Simulation summary

DFT (r2SCAN) gives anatase-type ZrO2 (I41/amd) (+2% biaxial strain in the (001) plane, other dimensions held) (remark: without LO-TO splitting) a top zone-centre optical mode of 562 cm^-1. Experimentally, unstrained ZrO2 (monoclinic, P21/c) has a highest zone-centre phonon of 757 cm⁻¹ (highest Raman-active mode, Raman spectroscopy).
DFT-PBEsol gives BST50 (Amm2) a largest Sr–ligand distance in the first coordination shell of 2.911 angstrom.
r²SCANh gives Ge₄SSeTe₂ (Pm) (ordered Pm structure with 17% unlike-atom pairs) a calculated energy gap of 0.81 eV.
PET-MAD-S 1.6 (machine-learned potential) predicts that SnPbSi (Cm) has a lowest optical phonon frequency at Γ (imaginary shown as negative) of 33.17 cm^-1.
DFT-PBEsol gives Mg3PAs (Cmme) (+2.4% uniaxial strain along [001]) a strain-induced change in total energy of 3.408 meV/atom and a uniaxial tensile stress (negative in compression) of 2.055 GPa.
PBE+U predicts that Fe₂O₅ScSr (Pmma) has a length of lattice vector a of 7.779 angstrom, a b-axis lattice constant of 3.776 angstrom and a unit-cell edge length c of 7.821 angstrom.
DFT (r2SCAN) gives Ba2RuNbO6 (P4/mmm) (+2% uniaxial strain along [110]) a total magnetic moment per atom of 0.12 Bohr magnetons per atom.
DFT (LDA) predicts that PbSSnTe (R3m) has a formation energy of -0.18 eV/atom.
DFT-PBEsol gives Al₆NP₅ (P31m) (biaxially strained by +2.4% in the (0001) plane, cell otherwise fixed) a lowest optical phonon frequency at Γ (imaginary shown as negative) of 115.0 cm^-1, a relative permittivity εr (electronic contribution, averaged over directions) of 8.563 and a n_avg (long-wavelength limit, mean over directions) of 2.926.
MEAM (force field) predicts that wurtzite silicon carbide (strained +0.75% in shear between [11̄00] and [0001]) has a strain-induced change in total energy of 0.189 meV/atom and a tangential stress of 0.762 GPa.
DFT-PBEsol predicts that AlCoCu (Pmmm) has a V/N of 13.7 Å³ per atom.
DFT-PBEsol predicts that CdLi₄MgO₄ (C2/m) has a V/N of 10.9 Å³ per atom.
PBE+U gives F₁₂MgNa₄Ni₃ (Cmmm) a V/N of 12.6 Å³ per atom.
PW91 gives rock-salt aluminum nitride (at a pressure of 1.5 GPa) a hole conductivity effective mass (directional harmonic mean) of 0.573 m0.
DFT-PBE predicts that Ni₃Sn₂Zn₃ (Pmm2) (+2% strain along the [001] axis, no transverse cell relaxation) has an electronic DOS in a window of about ±0.2 eV centered on the Fermi energy of 0.457 states/eV per atom, a strain-induced change in total energy of 1.376 meV/atom and a uniaxial tensile stress (negative in compression) of 1.657 GPa.
DFT-PBEsol predicts that Ti3Ni3Al2 (Pm) (+2% biaxial strain in the (001) plane) has a largest Al–ligand distance in the first coordination shell of 3.113 angstrom and an ε⊥ (normal to the (001) plane) of -2.184 %.
PET-OMAD-S (machine-learned potential) gives LiF (Fm-3m) a V/N of 8.0 Å³ per atom. In experiments on LiF (Fm-3m), the volume is 8.17 Å³/atom (diffraction).
DFT-PBEsol gives HfTiVN3 (P3m1) (+0.8% biaxial strain in the (10-10) plane) an electronic DOS in a window of about ±0.2 eV centered on the Fermi energy of 0.484 states/eV per atom, a strain-induced change in total energy of 2.107 meV/atom and an average in-plane stress (tensile positive) of 4.460 GPa.
rVV10 predicts that PdSe2 (Pa-3) has a V/N of 21.2 Å³ per atom. Experiment gives PdSe2 (Pbca) a volume of 21.20 Å³/atom (diffraction).
DFT-PBE predicts that Br₂Cl₃Cs₂IPb₂ (Pmm2) has a hole conductivity effective mass (directional harmonic mean) of 0.183 m0.
DFT-PBEsol predicts that AsGa₃P₂ (Imm2) has a V/N of 20.9 Å³ per atom.
EAM (force field) predicts that Al₂CoCu (Cmme) (ε_biax = -1.5% in the (001) plane) (remark: doubtful: it relaxed to a cell whose proportions differ from the given one's by over 8%) has a strain-induced change in total energy of 3.049 meV/atom and an average in-plane stress (tensile positive) of -2.240 GPa.
DFT-PBE gives AlAs₃Ga₂ (P3m1) (ε_biax = -1.6% in the (101̄0) plane) a strain-induced change in total energy of 5.381 meV/atom and an average in-plane stress (tensile positive) of -2.272 GPa.
DFT (r2SCAN) predicts that CGeLi₄O₆ (C2) (at a pressure of 8 GPa) (remark: doubtful) has a me* of 1.52 m0.